Simulation summary

[r2SCAN+rVV10] HgIn₂SnS₆ in #141, (001)-oriented surface: E_vac − E_VBM = 6.2 eV
[DFT-PBEsol] antiperovskite La₃AlC, compare: mixture: GGA-PBEsol atomic volume = 27.04 A^3/atom, E_form at the PBEsol level = -0.157 eV per atom
[DFT-r2SCAN] Ta₂S₃ in #11, (101̄)-oriented surface: surface formation energy = 0.2 J/m^2
[r2SCANh] AgRhO₃ in #2: atomic volume = 13 A^3/atom
[DFT-r2SCAN] LiSr₂Mg₂ScN₄ in #4: D_calc = 3.80 g/cm^3, energy above the lowest-energy combination of other phases = 41 meV atom⁻¹, E_coh = 4.19 eV per atom
[a learned potential] CeMgZr3N6 in Cmc21, pair: Mg Zr: minimum MLIP antisite pair formation energy (cells relaxed with the MLIP, not with DFT) = 0.13 eV, lowest alternative site-ordering energy with the crystal as zero, by MLIP on cells optimised with the MLIP and not DFT (smallest cells, or any cell when clearly below zero) = 7 meV atom⁻¹
[DFT (LDA)] B1 magnesium selenide, (100)-oriented surface: surface formation energy = 0.5 J/m^2
[r2SCAN+rVV10] PdSe (palladium monoselenide) in #131: atomic volume = 22 A^3/atom [lab value: PdSe (P42/mbc): volume = 19.50 Å³/atom (153 K, diffraction)]
[DFT-r2SCAN] Sc18Co8Ga4GeSi in P4/mmm: shear elastic modulus = 52 GPa, elastic modulus = 129 GPa
[r2SCAN+D4] MoS₂ (molybdenum(IV) sulfide) in #12: area-averaged γ of the equilibrium crystal shape (ECS) = 0.35 J/m^2, proportion of the equilibrium particle surface occupied by the dominant facet type = 58 %, equilibrium crystal shape (ECS) flatness = 2.91, elongation of the Wulff shape = 1.26, sphericity of the Wulff shape = 0.73, formation energy at a particle size of 5 nm = -0.749 eV per atom
[DFT-r2SCAN] Al₂SbP in #122, (110)-oriented surface: surface formation energy = 0.8 J/m^2
[r2SCAN+U] Ba₂GaV₂O₉ in #11: bulk modulus B = 57 GPa
[DFT-r2SCAN] KV₅O₈ in #12: ΔEf = -2.5 eV per atom
[DFT-r2SCAN] Ba15Sc16Ir4O45 in P1: atomic volume = 14 A^3/atom
[r2SCAN+rVV10] MgIn₂HfSe₄ in #10: magnetization M = 0.0 μ_B/atom
[DFT-r2SCAN] Mo2Zn3Ga in P4132: shear elastic modulus = 102 GPa, elastic modulus = 258 GPa
[DFT-HSE06] low-temperature monoclinic barium bismuth oxide in #14: calculated bandgap energy = 0.7 eV
[r2SCAN+rVV10] HgBeO₂ in #1: atomic volume = 12 A^3/atom
[DFT-r2SCAN] RbSc₂₁Se₃₀ in #12, (001)-oriented surface: vacuum work function = 3.6 eV
[r2SCAN+rVV10] Pt₃Ag₂Au₄ in #164: D_calc = 17.97 g/cm^3, energy above the lowest-energy combination of other phases = 20 meV atom⁻¹, E_coh = 4.47 eV per atom, density of states at the Fermi energy = 0.36 per eV per atom
[RPBE] Zr₁₄N₁₅ in #164, (0001)-oriented surface (remark: on (0001), O next to Zr, H to N): DFT-RPBE energy of side-by-side H₂O dissociation products = -1.07 eV
[DFT-r2SCAN] Ge₅Te₂S₈ in #82, neutral Ge monovacancy, Ge-rich regime: defect formation enthalpy ΔHf = 1.0 eV
[r2SCAN+rVV10] Sr3Zn2As2S2 in C2/c, neutral S vacancy: total magnetic moment change ΔM upon vacancy formation = 0.00 μB
[DFT-r2SCAN] Co₃Ga₂B₃ in #63 (remark: the magnetic order is undecided): magnetization M = 0.0 μ_B/atom
[DFT-HSE06] KBa₅BiZn₃Ge₅O₂₁ in #3: calculated bandgap energy = 2.6 eV
[DFT-r2SCAN] Ca4Ga7AlO16 in P21: magnetization M = 0.0 μ_B/atom
[r2SCAN+rVV10] Ga₂Se₅ in #12: D_calc = 5.10 g/cm^3, energy above the lowest-energy combination of other phases = 33 meV atom⁻¹, E_coh = 3.26 eV per atom
[DFT-r2SCAN] Hf2Ni3 in Cmcm (remark: the magnetic order is undecided): maximum on-site magnetic moment = 0.29 μB, magnetisation μ0M = 0.00 T, absolute spin polarisation at the Fermi level = 0.00 %, ferromagnetic stabilization energy relative to the lowest competing magnetic order = -2 meV per magnetic atom
[DFT-r2SCAN] AgTiO₂F in #46: magnetization M = 0.0 μ_B/atom
[DFT-HSE06] AgAl₅S₈ in #216: calculated Eg (direct) = 2.43 eV, calculated fundamental gap including spin–orbit effects = 2.40 eV
[DFT-r2SCAN] SrNd2Ga2O7 in Cmcm, (100) surface: surface formation energy = 1.1 J/m^2
[DFT-r2SCAN] Mn5GeB2 in I4/mcm, (103) surface: surface formation energy = 1.9 J/m^2